Computed values

Task: estimate the r2SCAN meta-GGA result for a neutral titanium-on-arsenic antisite (Ti_As) in As3 Ti4 (I-43d) (28-site supercell).
Answer: average outward breathing displacement of the defect's nearest neighbours 0.093 Å and maximum host-atom displacement 0.124 Å

Q: What does r2SCAN meta-GGA give for the Pb5 Se4 Te1(100) surface (Immm) (film thickness 8.7 Å)?
A: The avg. NN distance rNN is 2.873 Å, the slab thickness between the outermost nuclei is 6.979 Å and the separation of the closest pair of atoms is 2.842 Å.

Q: What does PBEsol+DMFT give for the Ga4 Nb2 Ti1(101) surface (I4/mmm) (film thickness 12.6 Å)?
A: The largest paramagnetic-state d-shell local moment at long times is 0.191 Bohr magnetons, the largest instantaneous d-shell moment m_inst is 1.780 Bohr magnetons and the m*/m_band is 1.168.

Task: estimate the HSE06 hybrid DFT result for a neutral Te vacancy in SrLaTeSe (R3m) (28-atom cell, from the pure elements) (remark: doubtful: it includes the strain energy of another functional's geometry).
Answer: energy of formation 4.29 eV

Task: estimate the r2SCAN+rVV10 result for the Al4 As2 Ga1 Sb3(010) surface (Cm) (film thickness 4.2 Å).
Answer: ionization potential 5.53 eV

Task: estimate the optB88-vdW result for the In1 Mg1 Pt1(110) surface (I4mm) (film thickness 14.7 Å).
Answer: N(E) within ~0.2 eV of EF 0.355 states/eV per atom

Task: estimate the r2SCAN+D3(BJ) result for Cl3 V1 (P-31m).
Answer: mean atomic volume 22.6 Å^3/atom
In the lab, Cl3 V1 (R-3) shows a volume of 22.62 Å³/atom (diffraction).

Task: estimate the PET-OMat-S (machine-learned potential) result for the Ru5 Sn1 Ti4(110) surface (P4/mmm) (film thickness 4.3 Å).
Answer: surface energy 1.99 J/m2

Task: estimate the r2SCAN+D3(BJ)+SOC result for the cubic Cs2NaAlF6(110) surface (Fm-3m) (film thickness 12.1 Å) (remark: doubtful: it includes the strain energy of another functional's geometry).
Answer: surface energy 0.51 J/m2

Q: What does DFT-LDA give for Cl6 Mn2 Pb1 (P-31m) (remark: doubtful: it includes the strain energy of another functional's geometry)?
A: The E_form is -1.22 eV atom⁻¹.

Q: What does r2SCAN+SOC give for Au1 In2 Yb1 (Cmcm)?
A: The E_form is -0.65 eV atom⁻¹.

Q: What does r2SCAN meta-GGA give for SrCa3FePtO8 (Amm2)?
A: The N(E) within ~0.4 eV of EF is 0.255 states/eV per atom, the spin polarization near the Fermi level is 10.70 % and the largest single-site spin moment (m_max) is 3.345 Bohr magnetons.

Q: What does SOGGA11 give for a lead substitutional on silver (Pb_Ag) in Ag2 Ba5 Sn1 (Fmmm) (substitution level 1/8) (remark: doubtful: it includes the strain energy of another functional's geometry)?
A: The substitution energy E_sub is -1.42 eV.

Task: estimate the r2SCAN meta-GGA result for the (100) surface of Ca2MgRh2 (P4/mbm) (10.4 Å film).
Answer: avg. NN distance rNN 2.710 Å, slab thickness between the outermost nuclei 9.578 Å and separation of the closest pair of atoms 2.521 Å

Q: What does SOGGA give for the Br2 Ca1 Cl1 In1(110) surface (Cmcm) (film thickness 12.2 Å)?
A: The ionization potential is 5.84 eV.

Q: What does r2SCAN meta-GGA give for La3Ag2NiGaSn2 (Amm2)?
A: The mean atomic volume is 24.0 Å^3/atom.